Computed values

r2SCAN run on Mn2Be17 (space group R-3m) finished: largest site-resolved magnetic moment = 3.18 μ_B, saturation magnetization = 0.39 T, magnitude of the spin polarization at the Fermi level = 35 %, energy by which FM order is favored over the best competing order = 142 meV per magnetic atom
r2SCAN run on NaYS2 (space group R-3m) finished: volume per atom = 22.6 Å³/atom; vs experiment: volume 22.49 Å³/atom (302 K, diffraction)
r²SCAN+U run on FeO (space group C2/m), gap: HSE06, wavelength: 589, thickness: 500 finished: computed Kane energy at the minimum direct band gap = 0.00 eV
r2SCAN run on NiAuIn2 (space group P-3m1) finished: formation energy = -0.22 eV atom⁻¹
r2SCAN run on KAu2Ga2 (space group Pmmn) finished: formation energy = -0.32 eV atom⁻¹
r2SCAN run on NaTlF4 (space group P3) finished: crystallographic density Dx = 7.04 g/cc, ΔE vs. competing phases = 8 meV atom⁻¹, cohesion energy = 3.48 eV atom⁻¹
r2SCAN run on Ni2ZnGaGe (space group P3m1) finished: elastic shear modulus = 68 GPa, elastic modulus = 176 GPa
PBE run on NaBiTi2O6 (space group R3) finished: crystallographic density Dx = 5.79 g/cc, ΔE vs. competing phases = 18 meV atom⁻¹, cohesion energy = 5.70 eV atom⁻¹; vs experiment: Na0.5Bi0.5TiO3 (alloy, rhombohedral perovskite, R3c): density 6.01 g/cm³ (ceramic, X-ray density, powder XRD Rietveld)